formula  symmetry  system  theory  remark  result  experiment
alpha-Cu3V2O8  P-1  (001) surface, 6.1 Å film  HSE06  -  net magnetic moment 0.23 μB/atom  -
AgCuHgSnS4  I-4  -  PBEsol  -  calculated gap between filled and empty levels 0.000 eV  -
Nb5Au  Cmmm  (100) slab, 6.9 Å thin film  LDA  -  density of states within about 0.2 eV of the Fermi level 1.298 states/eV per atom  -
gadolinium scandate  Pnma  -  HISS  -  largest spin moment on one atom 6.927 μB  -
β-silver gallium oxide  -  (100) slab, 13.6 Å thin film  r²SCAN+rVV10  -  electron affinity 5.28 eV  -
calcium magnesium silicide  P4/nmm  -  r2SCAN  -  volume 23.3 Å³/atom  CaMgSi (Pnma): volume = 22.93 Å³/atom (296 K, diffraction)
Mg3Y2LuIr2Au  Amm2  -  PBEsol  -  formation energy -0.65 eV/atom  -
Y3GeTe2  Immm  -  r²SCAN+SOC  -  density of states within about 0.4 eV of the Fermi level 0.325 states/eV per atom  -
Rb2Mg3GeP4  C222  silicon-for-phosphorus substitution, substitution level 1/16  HSE06  -  substitution energy 2.47 eV  -
α-MoO3  Pnma  V substituting for Mo, 25% V  rVV10  -  lattice constant a 14.15 Å; lattice constant b 3.694 Å; lattice constant c 3.895 Å; mean distance from the doped site to its 4 nearest neighbours 1.808 Å; change in volume per atom -1.500 %  -
LiTi3O6  R3  neutral Ti vacancy (site 1 of 3), 40-atom cell, from the pure elements  r2SCAN  -  formation energy 3.70 eV  -
KFeGaH6  C2  -  PBEsol+DMFT  -  largest lasting moment of a d shell in the paramagnet 0.058 μB; largest instantaneous moment of a d shell 1.351 μB  -
In2Al2PAs3  P-4m2  -  DD-RSH-CAM  -  calculated widest gap near the Fermi level 1.708 eV; calculated gap between filled and empty levels 1.708 eV  -
SrNiF6  R-3m  (11-20) slab, 3.6 Å thin film  PBEsol+U  -  electron affinity 6.91 eV  -
Mg3Ru3Ga2B  P-62m  neutral B-on-Ru antisite, 27-atom cell  optB88-vdW  -  density of states within about 0.4 eV of the Fermi level 0.365 states/eV per atom  -
Sc3GaN4  Pmmm  Si substituting for N (site 4 of 5), 6.25% Si  r2SCAN  doubtful  net spin moment of the cell 0.200 μB; largest spin moment on one atom 0.062 μB  -
BaCo2Ga5  Immm  (100) slab, 10.1 Å thin film  HSE06  doubtful: it includes the strain energy of another functional's geometry  surface energy 1.15 J/m2  -
YGaN2  P3m1  -  r2SCAN  -  formation energy -1.03 eV/atom  -
BaIrRh2In4  R-3m  (10-10) slab, 6.5 Å thin film  LDA  -  density of states within about 0.2 eV of the Fermi level 0.716 states/eV per atom  -
TiV2Ir  F-43m  -  r2SCAN  -  formation energy -0.54 eV/atom  -
CrFeCo4  P-1  -  r2SCAN  doubtful  calculated band gap 0.00 eV  -
Ta2WGe6  C222  -  r2SCAN  -  calculated band gap 0.00 eV  -
Ge2Si  C2  (001) surface, 12.1 Å film, hydrogen-capped  HISS  -  calculated band gap 2.25 eV  -
CrTiZrN3  I4mm  -  PBEsol  -  bulk modulus 253 GPa  -
La3YGa4  P4/mmm  neutral lanthanum antisite on the yttrium site, supercell of 32 atoms  PBEsol  -  density of states within about 0.4 eV of the Fermi level 0.624 states/eV per atom  -
In3Sn  Pm-3m  neutral tin antisite on the indium site, 32-atom simulation cell, In-rich chemical potentials  HSE06  doubtful: it includes the strain energy of another functional's geometry  formation energy -0.16 eV  -
LaFe2AlO6  Imm2  (100) slab, 8.4 Å thin film  r2SCAN  -  surface energy 1.19 J/m2  -
Ag3SnSe3  R-3  -  r²SCAN+SOC  -  density of states within about 0.4 eV of the Fermi level 0.291 states/eV per atom  -
Cs2AuCuSe2  C2/m  neutral O interstitial, 36-atom cell  EV93  -  calculated widest gap near the Fermi level 1.569 eV; calculated gap between filled and empty levels 1.569 eV  -
Ga2AlNAs2  Cm  -  PBEsol  -  elastic Debye temperature 399.4 K  -
ZnCuSn2O6  R3  -  r2SCAN  -  density 6.740 g/cm³; mean distance to the nearest neighbour 2.039 Å; lattice constant a 5.303 Å; lattice constant c 14.03 Å; mean distance from Zn to its 6 nearest neighbours 2.162 Å; mean distance from Cu to its 6 nearest neighbours 2.129 Å  -
HfTiF6  Fm-3m  -  HSE12s  -  largest spin moment on one atom 1.669 μB  -